Compound & Space group & System & Method & Remark & Result & experimental value \\
\hline
orthorhombic NiCu & Cmmm & - & WC & doubtful & density of states within about 0.2 eV of the Fermi level 0.878 states/eV per atom & - \\
orthorhombic elemental tin (Sn) & Imma & - & GGA-PBEsol & - & density of states within about 0.4 eV of the Fermi level 0.481 states/eV per atom & - \\
ZrTi3O8 & Cm & - & GGA-PBE & - & volume 12 Å³ per atom & - \\
tetragonal ordered Hf$_{0.5}$Ti$_{0.5}$O$_{2}$ & I-4m2 & under an applied pressure of 5 GPa & DFT-LDA & without LO-TO splitting & top optical phonon 728 cm⁻¹ & - \\
monoclinic TiGe$_{2}$O$_{6}$ & C2 & (010) in-plane biaxial strain of -3% & r2SCAN meta-GGA & - & computed smallest direct gap 4.799 eV & - \\
orthorhombic Mg$_{2}$CdZn$_{2}$Te$_{5}$ & Imm2 & - & PBE0+D3(BJ)-ATM & - & computed smallest direct gap 2.958 eV & - \\
hexagonal Cs$_{6}$AuCuO$_{2}$ & P-6m2 & (0001) in-plane biaxial strain of -1% & GGA-PBEsol & - & volume 35 Å³ per atom & - \\
hexagonal ordered W$_{0.5}$Mo$_{0.5}$O$_{2}$ & P-6m2 & -0.5% uniaxial strain parallel to [1-100] & PBE+D3(BJ) & - & energy relative to the unstrained cell 0.423 meV/atom; uniaxial stress, positive in tension -2.249 GPa & - \\
rhombohedral TiMo$_{2}$Si$_{2}$C$_{5}$ & R3m & - & GGA-PBE & - & energy of formation 0.1 eV per atom & - \\
In3GaP3As & Amm2 & - & GGA-PBE & - & volume 26 Å³ per atom & - \\
ordered CdS0.25Se0.25Te0.5 & Pmm2, No. 25 & - & GGA-PBE & - & volume 25 Å³ per atom & - \\
monoclinic InB$_{3}$N$_{4}$ & C2/m & - & r²SCAN+D3(BJ) & - & density 4.053 g/cm³; mean distance to the nearest neighbour 1.555 Å; lattice constant a 28.78 Å; lattice constant b 2.625 Å; lattice constant c 4.410 Å; β of the conventional cell 90.17 ° & - \\
CdI2-type MgI2 & P-3m1 & - & DFT-LDA & - & bulk modulus 20 GPa & - \\
SrCaZr2O6 & P4/mmm & - & GGA-PBE & - & mean electron mass 0.52 electron masses & - \\
D019 Fe$_{3}$Sn & P6$_{3}$/mmc & ferromagnetic order & GGA-PBE & - & volume 14 Å³ per atom & Fe3Sn (P63/mmc): volume 13.98 Å³/atom (diffraction) \\
anti-CdI2-type Ti2O & P-3m1 & - & rev-vdW-DF2 & - & density of states within about 0.2 eV of the Fermi level 0.366 states/eV per atom & - \\
BaPd2PGe & P4mm & - & SCAN & - & energy of formation -0.8 eV per atom & - \\
trigonal ordered InSe$_{0.75}$S$_{0.25}$ & P3m1 & - & DFT-LDA & doubtful: the gap is so narrow that the bands may be inverted & hole mass (harmonic mean over directions) 0.093 m_e & - \\
zinc-blende boron nitride & - & - & r²SCAN+D3(BJ)-ATM & - & computed smallest direct gap 9.609 eV & BN (hexagonal (h-BN), P63/mmc): smallest direct gap 6.45 eV (film, doped, 300 K, photocurrent excitation spectroscopy) \\
tetragonal SnCd$_{2}$Se$_{3}$ & I4/mmm & (100) in-plane biaxial strain of +1.2% & GGA-PBE & - & density of states within about 0.2 eV of the Fermi level 0.193 states/eV per atom; energy relative to the unstrained cell 1.916 meV/atom; mean in-plane stress, positive in tension 1.071 GPa & - \\
In2GaAlSe6 & Cm & - & GGA-PBEsol & - & density 5.500 g/cm³; mean distance to the nearest neighbour 2.519 Å; lattice constant a 16.37 Å; lattice constant b 3.950 Å; lattice constant c 7.619 Å; β of the conventional cell 101.2 ° & - \\
monoclinic ordered Ge$_{0.75}$Si$_{0.25}$O$_{2}$ & C2/m & +2% uniaxial strain parallel to [001] & r2SCAN meta-GGA & - & mean electron mass 0.31 electron masses & - \\
rhombohedral CsLiTaNbO$_{6}$ & R3m & - & GGA-PBE & doubtful: it includes the strain energy of another functional's geometry & energy of formation -2.5 eV per atom & - \\
orthorhombic Nb$_{2}$Se$_{5}$ & Pbam & - & MACE-MPA-0 (machine-learned potential) & - & shear modulus (Hill average) 6.74 GPa; Young's modulus (Hill average) 15.44 GPa; Poisson's ratio (Hill average) 0.145; longitudinal speed of sound in a polycrystal 1.873 km/s; transverse speed of sound in a polycrystal 1.207 km/s; elastic Debye temperature 127.3 K & - \\
monoclinic zinc pyroarsenate (Zn$_{2}$As$_{2}$O$_{7}$) & C2/m & (010) in-plane biaxial strain of +2.4% & GGA-PBE & - & volume 13 Å³ per atom & unstrained Zn2As2O7 (C2/c): volume 12.13 Å³/atom (240 K, diffraction) \\
orthorhombic Ti$_{3}$TaSi$_{4}$ & Pmmm & - & MACE-MPA-0 (machine-learned potential) & - & energy of formation -0.5 eV per atom & - \\
rhombohedral BiSbSe$_{3}$ & R3m & under an applied pressure of 8 GPa & GGA-PBEsol & - & lattice constant a 3.896 Å; lattice constant c 26.34 Å; density 8.167 g/cm³; mean distance to the nearest neighbour 2.781 Å; mean distance from the Se site to its 6 nearest neighbours 2.785 Å & - \\
hexagonal SrIn$_{2}$ & P6$_{3}$/mmc & uniaxially strained by +2% along [1-100], zero transverse strain & PW91 & - & density of states within about 0.2 eV of the Fermi level 0.184 states/eV per atom & - \\
tetragonal Cs$_{3}$NiF$_{5}$ & P4/mbm & - & r2SCAN meta-GGA & - & density 4.613 g/cm³; mean distance to the nearest neighbour 2.327 Å; lattice constant a 7.839 Å; lattice constant c 6.471 Å; mean distance from the Ni site to its 4 nearest neighbours 1.814 Å & - \\
ε-dititanium nitride & - & -3% uniaxial strain parallel to [100] & MACE-MPA-0 (machine-learned potential) & - & volume 12 Å³ per atom & unstrained Ti2N (P42/mnm): volume 12.37 Å³/atom (diffraction) \\
tetragonal hafnium(IV) selenide (HfSe$_{2}$) & P4$_{2}$/nmc & - & HSE06@PBE & - & computed smallest direct gap 1.040 eV & HfSe2 (1T, P-3m1): smallest direct gap 2.02 eV (reflectivity) \\
Y2O3 & P21/m & - & r2SCAN meta-GGA & - & lattice constant a 9.101 Å; lattice constant b 3.384 Å; lattice constant c 9.282 Å; density 5.471 g/cm³; mean distance to the nearest neighbour 2.254 Å; β of the conventional cell 106.5 ° & Y2O3 (Ia-3): density 5.045 g/cm³ (single crystal, 295 K) \\